Formula; Space group; System; Functional; Remark; Result; measured
MgSiN2; P-6m2; -; PET-OMat-S (machine-learned potential); -; volume 10 A^3/atom; -
NbVP2; Imm2; -1.5% biaxial strain in the (001) plane; DFT-LDA; doubtful; DOS within ~0.2 eV of E_F 0.266 states/eV per atom; -
Cl6HfPb; Pmma; -; rVV10; -; "mass density 4.488 g/cm^3; average nearest-neighbor distance 2.682 Å; a 6.570 Å; b lattice parameter 10.72 Å; lattice parameter c 6.284 Å; average distance from the Hf site to its 6 nearest neighbors 2.542 Å"; -
Ag4CdLa2Tl; P4/mmm; -; optB88-vdW; without LO-TO splitting; highest Γ-point phonon frequency 143 1/cm; -
ordered Ga2Se1.5Te1.5; C2; -; DFT (PBEsol); -; m_h* (harmonic average over directions) 0.280 m_0; -
anhydrite (CaO4S); Cmcm; +1% biaxial strain in the (100) plane; HSE06@PBE; -; theoretical electronic band gap 8.0 eV; -
NaCl-type BaSe; -; +1.6% biaxial strain in the (001) plane; rev-vdW-DF2; -; lowest Γ-point phonon frequency excluding acoustic modes (imaginary reported as negative) 95.22 1/cm; -
AuCoFePd; Pmmm; +4.5% shear strain between [001] and [100]; SevenNet-l3i5 (machine-learned potential); -; "total energy per atom referenced to zero strain 7.936 meV per atom; shear component of the stress tensor 4.000 GPa"; -
Al4PAs2Sb; Pmm2; on the lattice of Ga4PAs2Sb; DFT (PBEsol); -; "average nearest-neighbor distance 2.453 Å; average distance from the Al site to its 4 nearest neighbors 2.478 Å"; -
CaO6PbSn2; Pmm2; at 2.5 GPa; PET-MAD-S 1.6 (machine-learned potential); -; volume 13 A^3/atom; -
chalcopyrite MgSiAs2; I-42d; -; revPBE+D3; -; lowest Γ-point phonon frequency excluding acoustic modes (imaginary reported as negative) 77.60 1/cm; -
HfSi5N8; Pm; -; GFN1-xTB (tight binding); -; "m_h* (harmonic average over directions) 2.490 m_0; shear modulus (VRH average) 54.59 GPa; polycrystalline Young's modulus (Hill) 147.3 GPa; isotropic Poisson ratio (VRH) 0.349; polycrystalline longitudinal sound velocity 7.450 km s⁻¹"; -
rock-salt AlN; -; -; WC; -; volume 8 A^3/atom; AlN (P63mc): volume = 10.43 Å³/atom (diffraction)
SnGe7; Amm2; -; PET-MAD-S 1.6 (machine-learned potential); -; volume 26 A^3/atom; -
L12 Fe3Pt; -; -; DFT (PBEsol); -; "DOS within ~0.2 eV of E_F 1.167 states/eV per atom; Fermi-surface average of v_F 3.152 10⁵ m/s; spin polarization near the Fermi level -36.11 %; maximum atom-resolved spin moment 2.566 μB"; ordered moment = 2.7 μB (Cu3Au type, for Fe, 4.2 K, atomically ordered)
BaSrHf2O6; Amm2; -; PBE0@PBE; -; theoretical electronic band gap 6.2 eV; -